First-principles data

Zr4Co2In4Sn (#10) by DFT-r2SCAN => density 7.88 g cm⁻³, decomposition energy ΔE_d (compound minus competing phases) 22 meV per atom, cohesive energy E_c 4.49 eV per atom, density of states at the Fermi level 0.30 per eV per atom
Rb4MgCl6 (#167) by r²SCAN+rVV10 => density 2.89 g cm⁻³, decomposition energy ΔE_d (compound minus competing phases) 0 meV per atom, cohesive energy E_c 3.48 eV per atom
MgGeTeO6 (#163) by DD-RSH-CAM with spin-orbit coupling => computed VBM–CBM gap 6.6 eV
Ti3GaO (Pm-3m) by r²SCAN+rVV10 => density 5.57 g cm⁻³, decomposition energy ΔE_d (compound minus competing phases) 125 meV per atom, cohesive energy E_c 5.48 eV per atom, density of states at the Fermi level 0.74 per eV per atom
TaV3Ga2C2 (#156) by DFT-r2SCAN => average volume per atom 12 Å³/atom
ZnAs (100) surface (#61) by DFT-r2SCAN => surface energy γ 0.6 J/m^2
Na4PbBi3 (#51) by r²SCAN+rVV10 => G 15 GPa, Young's modulus 39 GPa
Ag3PSe4 (#31) by HSE06 with spin-orbit coupling where it matters, averaged at 300 K => HSE06 mean hole effective mass m_h* 1.09 mₑ
In7AlSb8 (#216) by r²SCAN+rVV10 => net magnetic moment μ 0.0 μB per atom
HgZn3S4 (Pmn21) by DFT-r2SCAN => net magnetic moment μ 0.0 μB per atom
Ho4MgS7 (010) surface (#8) by r²SCAN+rVV10 => surface energy γ 1.3 J/m^2
Zn2TeSe (I-42d) by DFT-HSE06 => computed VBM–CBM gap 2.1 eV [measured: ZnSe0.5Te0.5 (alloy, F-43m): band gap 2.3 eV]
MoPd8 (#139) by DFT-r2SCAN => density 11.76 g cm⁻³, decomposition energy ΔE_d (compound minus competing phases) -43 meV per atom, cohesive energy E_c 4.36 eV per atom, density of states at the Fermi level 0.80 per eV per atom
ZrTaC2 (R-3m), (10-14) surface by DFT-r2SCAN => surface energy γ 1.7 J/m^2
post-perovskite CaPtO3 by a model fitted to full electron-phonon transport (PBEsol, on bands fitted to HSE06's, with spin-orbit coupling) (remark: not converged) => p-type PF_max (averaged over directions, model fitted to full electron-phonon matrix elements) 7.3 μW/(cm K²)
Mg4CdTe5 (#156) by r²SCAN+rVV10 => density 4.18 g cm⁻³, decomposition energy ΔE_d (compound minus competing phases) 1 meV per atom, cohesive energy E_c 3.04 eV per atom
Zr5Si3B (#193) by DFT-r2SCAN => bulk modulus 141 GPa
CdAl4As4S (#160) by DFT-r2SCAN => formation energy from the elements -0.5 eV per atom
CdClF (#129) by r²SCAN+D4 => formation energy from the elements -1.9 eV per atom
Rh4GeAs3 (Pm), (001) surface by DFT-r2SCAN => surface energy γ 1.1 J/m^2
HgGa4Sb4Te (#160) by Boltzmann equation in r²SCAN+rVV10 => relative coherence contribution to the lattice thermal conductivity at room temperature (BTE, r2SCAN) 3.30 %, mean fractional phonon linewidth at room temperature from r²SCAN Boltzmann transport calculations 2.97 %
Sc7Al3 (#71) by DFT-r2SCAN => energy width of the hyperbolic regime 0.00 eV, chroma C* 6, L* 76, a* 2, b* 5, minimum principal-axis plasma energy ħω_p,min 1.81 eV
X2-Y2SiO5 by DFT-HSE06 => computed direct band gap 6.51 eV, computed band gap including spin-orbit coupling 6.51 eV [measured: optical gap 6.69 eV (8 K)]
BaMgCoN2 (C2/m) by DFT-HSE06 => computed VBM–CBM gap 1.5 eV
Nb2S (#12) by DFT-r2SCAN => bulk modulus 139 GPa
TaAu3 (#123) by DFT-r2SCAN => net magnetic moment μ 0.0 μB per atom
chalcopyrite ZnSiAs2 by Boltzmann equation in r²SCAN+rVV10 => relative coherence contribution to the lattice thermal conductivity at room temperature (BTE, r2SCAN) 1.00 %, r2SCAN Boltzmann-transport lattice thermal conductivity anisotropy (highest/lowest direction) at room temperature 1.11, lattice thermal conductivity along the least conductive direction at room temperature (BTE, r2SCAN) 21.21 W/(m·K), mean fractional phonon linewidth at room temperature from r²SCAN Boltzmann transport calculations 0.40 %, isotropic average of the lattice thermal conductivity tensor at room temperature (Boltzmann transport, r2SCAN meta-GGA) 22.76 W/(m·K), direction-averaged lattice thermal conductivity κ_L for 20 nm grains at room temperature from dispersion-corrected r2SCAN 3.845 W/(m·K) [measured: thermal conductivity 14 W/(m K) (298 K)]
K2NiF4-type Ba2SnO4 by HSE06+D3 => computed VBM–CBM gap 4.7 eV
Bi6CoO12 (#2) by Boltzmann equation in r²SCAN (remark: without scattering by spins) => r2SCAN Boltzmann-transport lattice thermal conductivity anisotropy (highest/lowest direction) at room temperature 1.39, lattice thermal conductivity along the least conductive direction at room temperature (BTE, r2SCAN) 0.82 W/(m·K), r²SCAN-calculated mean κ_ph at room temperature 0.96 W/(m·K)
B19 WIr by DFT-PBEsol => bulk modulus 364 GPa
In3Te2 (#164) by r²SCAN+rVV10 => net magnetic moment μ 0.0 μB per atom
MgMnTiO4 (#95) by r²SCAN+U => maximum atomic magnetic moment μ_max 4.17 Bohr magnetons, spontaneous magnetization 0.00 T, magnetic energy difference ΔE = E_other − E_FM (lowest-energy other order) -31 meV per magnetic atom